Calculated properties

Ag2HgI4 (I-4), +1.2% biaxial strain in the (001) plane
functional: HSE06@PBE
theoretical direct gap Eg,dir: 2.172 eV
measured: Ag2HgI4 (I-4): band gap 2.45 eV (nanostructure, diffuse reflectance)

Mg2Cd3HgTe6 (No. 8)
functional: HSE06@PBE
theoretical direct gap Eg,dir: 1.476 eV

Na2TaNbO6 (No. 146)
functional: PBE0@PBE
theoretical direct gap Eg,dir: 5.247 eV

Lu2Ge2O5 (P-3m1), at 1.5 GPa
functional: PBEsol
theoretical direct gap Eg,dir: 0.743 eV

Ba3Sc2S6 (I4/mmm)
functional: PBEsol
theoretical direct gap Eg,dir: 0.957 eV

zinc-blende GaP (No. 216)
functional: GW (G0W0 from PBE)
theoretical direct gap Eg,dir: 2.732 eV
measured: smallest direct gap 2.77 eV (298 K, spectroscopic ellipsometry)

GeSb2S2Te2 (No. 160)
functional: HSE06
remark: doubtful: the gap is so narrow that the bands may be crossed or inverted
theoretical direct gap Eg,dir: 0.068 eV

Mg5ZnO6 (No. 157), at 10 GPa
functional: HSE06@PBE
theoretical direct gap Eg,dir: 5.045 eV

SnHf3O8 (No. 156)
functional: PBE0@PBE
theoretical direct gap Eg,dir: 6.401 eV

CdHgZnS3 (No. 156)
functional: PBE
theoretical direct gap Eg,dir: 0.484 eV

Pb2Sb2O5 (No. 164)
functional: LAK
theoretical direct gap Eg,dir: 0.601 eV

Mo2Se3Te (P3m1)
functional: GW (G0W0 from LDA)
theoretical direct gap Eg,dir: 1.453 eV
measured: Mo2Se3Te (alloy, P63/mmc): optical gap 1.42 eV (1 layer, photoluminescence peak)

CdS (No. 156)
functional: r2SCAN
theoretical direct gap Eg,dir: 1.546 eV
measured: CdS (P63mc): band gap 2.42 eV

Ge5SiN8 (No. 166), -2.4% biaxial strain in the (0001) plane
functional: mBJ
theoretical direct gap Eg,dir: 3.576 eV

MoTe2, sheet
functional: HSE06@PBE
theoretical direct gap Eg,dir: 1.741 eV

HfSi7C8 (P3m1)
functional: HSE06@PBE
theoretical direct gap Eg,dir: 1.827 eV

Pb2ZrTiO6 (No. 225), at 7.5 GPa
functional: PBE0
theoretical direct gap Eg,dir: 4.694 eV

CdZnS2 (No. 156)
functional: PBEsol
theoretical direct gap Eg,dir: 1.253 eV

Al2AsSb (No. 115)
functional: r2SCAN
theoretical direct gap Eg,dir: 1.079 eV

MgHgS2 (No. 115), on the lattice of CdHgS2
functional: HSE06
theoretical direct gap Eg,dir: 2.007 eV

Janus SnSSe (No. 156), -1% biaxial strain in the (0001) plane
functional: GW (G0W0 from PBE)
theoretical direct gap Eg,dir: 2.013 eV

CdCl2, sheet, -0.8% biaxial strain in its plane
functional: HSE06
theoretical direct gap Eg,dir: 5.274 eV

WMo3SSe7, nanosheet, +2% biaxial strain in its plane
functional: WC
theoretical direct gap Eg,dir: 1.283 eV

Ag3AsSe3 (No. 161), -3% biaxial strain in the (0001) plane
functional: PBEsol+D3(BJ)
theoretical direct gap Eg,dir: 0.883 eV

TiGeO4 (No. 65), +0.8% biaxial strain in the (001) plane
functional: GW (G0W0 from PBE)
theoretical direct gap Eg,dir: 2.767 eV

CuCo4AlSe8 (No. 216)
functional: PBE0
theoretical direct gap Eg,dir: 2.382 eV

YScB2O6 (No. 148)
functional: HSE03
theoretical direct gap Eg,dir: 6.286 eV

Al6PAs5 (No. 156)
functional: revPBE+D3
theoretical direct gap Eg,dir: 2.087 eV

Nb2O5 (Pmmn)
functional: PBE
theoretical direct gap Eg,dir: 2.980 eV
measured: Nb2O5 (orthorhombic, Pbam): band gap 3.5 eV

Se5S (P1), +1% uniaxial strain along [001]
functional: HSE06@PBE
theoretical direct gap Eg,dir: 1.982 eV

Cs4ClBr3 (Cmmm)
functional: HSE06@PBE
theoretical direct gap Eg,dir: 5.477 eV

La2S2Te (No. 139), at 6 GPa
functional: PBEsol
theoretical direct gap Eg,dir: 0.762 eV